ordered Ge1.5Si1.5N4 (space group Pm) / GGA-PBE / calculated largest energy gap near the Fermi level 3.317 eV / calculated energy separation between the highest filled and lowest empty states 3.317 eV
chalcopyrite CuInSe2 (space group I-42d), (110) surface, 4.2 Å film / PBE+D4 / electron affinity 4.05 eV [measured: CuInSe2 (chalcopyrite, I-42d): electron affinity = 4.58 eV (300 K)]
MgZnO2 (space group P3m1), (11-20) surface, 9.9 Å film / PET-MAD-S 1.6+D3(BJ) (machine-learned potential) / surface energy per unit area 1.56 J/m²
ordered Hf0.25Ti0.75N(110) surface (space group P4/mmm), 6.5 Å film / GGA-PBE / work function Φ 2.65 eV
VMo3Te2S6 (space group Pm) / rVV10 / density of states within about 0.4 eV of the Fermi energy 0.423 states/eV per atom / VMo3Te8–VMo3S8 mixing energy (Pm endmembers as reference) -36.62 meV per atom
ordered Sc0.5In0.5N, (010) slab, about 8 Å thick ({110} on the underlying cubic axes), with Ga for the outermost Sc / HSE / calculated band gap 0.00 eV
ZrTaMo2Si8 (space group C222) / r²SCAN / cell volume per atom 14.5 Å³ per atom
ordered Sc0.5Al0.5N (space group P3m1), point defect O_N (site 2 of 6), 1 in 18 / GGA-PBEsol / net spin magnetisation per cell 0.984 μ_B / maximum spin magnetic moment on a single atom 0.078 μ_B
Tl2O (space group R-3m) / SevenNet-l3i5+D3(BJ) (machine-learned potential) / cell volume per atom 23.1 Å³ per atom [measured: volume = 22.51 Å³/atom (diffraction)]
In2Ga3AlAs6 (space group Cm) / GGA-PBEsol / density 5.181 g/cm^3 / average nearest-neighbour interatomic distance 2.480 angstrom / unit-cell edge length a 15.24 angstrom / b-axis lattice constant 4.089 angstrom / unit-cell edge length c 9.788 angstrom / interaxial angle β in the conventional cell 105.8 deg
Hf6Zr8ON13 (space group P-1) / GGA-PBE / density of states within about 0.4 eV of the Fermi energy 0.325 states/eV per atom
Ga2AlAs2Sb(010) surface (space group Imm2), 6.2 Å film / HSEsol / electron affinity 4.77 eV